Computed values

Compound, Space group, System, Theory, Remark, Electron affinity [eV], experiment
rock-salt SnSe(110) slab, Fm-3m, 4.2 Å thick film, DFT (PBEsol), -, 3.7, "SnSe (orthorhombic (GeS-type, Pnma)): electron affinity 4.03 eV ((100) face, photoemission plus optical absorption)"
GeTe, -, "(11-20) film, about 13 Å thick, with Pb for the outermost Ge", RPBE, -, 3.5, -
GeH, P-3m1, "sheet, 1 layer", rev-vdW-DF2, -, 4.0, -
Sn2S3Se, Cm, "sheet, 1 layer", DFT-LDA, doubtful, 5.5, -